DFT results

Ga3Sb2P in Imm2, (010) surface, 18.7 Å film / PBE (remark: doubtful: it includes the strain energy of another functional's geometry) / surface energy 0.46 J/m²
Cs₂K₂Ag₂SbBi in Pm / r2SCAN+rVV10 (remark: doubtful) / hole mass (harmonic mean over directions) 1.500 m_e
O1-NiO₂, 2D sheet, 2 layers / revPBE / electron affinity 6.85 eV
BaCuGaP₂(100) in I-4m2, 7.9 Å film / PET-OMAD-S (machine-learned potential) / surface energy 0.67 J/m²
FeCoSi in P-3m1, Ga(Fe) defect (site 2 of 2), under -1.2% of biaxial strain in the (0001) plane (on the ordered crystal's own axes), 8.33% Ga / PBE (remark: doubtful: the cell's symmetry or starting geometry may have kept it from a lower structure) / lattice constant c 4.960 Å / mean distance from the doped site to its 14 nearest neighbours 2.580 Å / change in volume per atom 1.107 %
C in Fmmm, Cᵢ⁰ defect, 24-atom cell, from the pure elements / LDA (remark: doubtful: it includes the strain energy of another functional's geometry) / formation energy 7.10 eV
Pd / PBEsol (remark: doubtful) / density of states within about 0.4 eV of the Fermi level 1.621 states/eV per atom
TaWMo₂Se₈ in P-6m2, Hᵢ⁰ defect, 36-atom cell, from the pure elements / PET-OMat-S (machine-learned potential) (remark: doubtful: it includes the strain energy of another functional's geometry) / formation energy 0.59 eV
ordered Mg₀.₅Zn₀.₅Se₀.₂₅Te₀.₇₅ in Pmm2 / WC / volume 29.5 Å³ per atom
Si₆C₅Ge in P1, Vac(Si)⁰ defect (site 4 of 6), 24-atom cell, from the pure elements / LDA (remark: doubtful: it includes the strain energy of another functional's geometry) / formation energy 1.35 eV
MnFeSSe in Pmm2 / rVV10 (remark: doubtful) / net magnetic moment 0.32 μB per atom
NbS2Cl2 in C2/m / PBE+D3(BJ) / lattice constant a 6.212 Å / lattice constant b 11.07 Å / lattice constant c 6.609 Å [experimental value: a = 6.278, b = 11.091, c = 6.693 Å (crystal structure determination, on the paper's own axes)]
PtAgCuIn in Pmmm, Zn(Pt) defect, 25% Zn / r²SCAN / lattice constant a 4.072 Å / lattice constant b 3.844 Å / lattice constant c 4.140 Å / mean distance from the doped site to its 12 nearest neighbours 2.843 Å / change in volume per atom 0.460 %
W2Mo2Se3Te5 in Pm, Bi substituting for Te (site 3 of 5), 1 in 10 / r2SCAN+D3(BJ) / lattice constant a 6.153 Å / lattice constant b 3.407 Å / lattice constant c 13.70 Å / mean distance from the doped site to its 3 nearest neighbours 2.843 Å / change in volume per atom -0.442 %
ordered W₀.₅Mo₀.₅Se₂ in P-6m2, N(Se) defect (next to 3 Mo), 1 in 16 / HSE06 (remark: doubtful) / net spin moment of the cell 0.500 μB / largest spin moment on one atom 0.095 μB
FeSb2 in Pnnm, (010) surface, 6.4 Å film / PBE (remark: doubtful: it includes the strain energy of another functional's geometry) / surface energy 0.98 J/m²
4H-SiC in P6₃mc, Vac(C)⁰ defect (site 1 of 2), 72-atom cell / PBE / largest spin moment on one atom 0.098 μB
SnSb₂S₂Te₂ in R-3m / PBEsol / volume 26.2 Å³ per atom
ordered Sb₂Se₁.₅Te₁.₅ in Pm, 2D sheet, 2 layers / LDA (remark: doubtful) / electron affinity 4.49 eV
Na in Im-3m / PBE / Poisson's ratio (Hill average) 0.341 [experimental value: Poisson's ratio 0.34 (bcc, 298 K, annealed)]
BeZnO2 in P3m1, (11-20) surface, 5.9 Å film / LDA / ionization potential 6.51 eV
ordered InCl₀.₅Br₀.₅ in Amm2, 2D sheet, 3 layers / vdW-DF-cx (remark: doubtful) / ionization potential 4.42 eV
FeCoB₂(100) in Pmn2₁, 4.5 Å film / PBEsol / density of states within about 0.2 eV of the Fermi level 0.636 states/eV per atom / spin polarisation near the Fermi level -43.86 % / largest spin moment on one atom 1.729 μB
Nb₂O₅(010) in Pmmn, 6.4 Å film / PW91 (remark: doubtful: it includes the strain energy of another functional's geometry) / surface energy 0.64 J/m²
ordered In₀.₇₅Ga₀.₂₅Sb in Cm / PBE / bulk modulus 38 GPa
LaYSc₂O₆(010) in Cm, 6.8 Å film / LDA / mean distance to the nearest neighbour 2.028 Å / distance between the film's outermost nuclei 5.532 Å / shortest distance between two atoms 1.875 Å
alpha-CuInSe₂(110), 4.1 Å film / LDA (remark: doubtful: it includes the strain energy of another functional's geometry) / surface energy 0.44 J/m²
CsTlClI in P4mm, (110) surface, 10.3 Å film / PET-OMat-S+D3(BJ) (machine-learned potential) / surface energy 0.14 J/m²
HfZr₂Ni₃Sn₃ in Imm2 / PBE / hole mass (harmonic mean over directions) 0.597 m_e
B2 PdAl in Pm-3m / PBEsol / theoretical band gap 0.00 eV
SiGeC2 in P4/mmm / GFN1-xTB (tight binding) / volume 9.9 Å³ per atom
In3AlO6 in R3 / PBE / lattice constant a 5.392 Å / lattice constant c 14.26 Å / density 6.485 g/cm³ / mean distance to the nearest neighbour 2.017 Å / mean distance from In to its 6 nearest neighbours 2.219 Å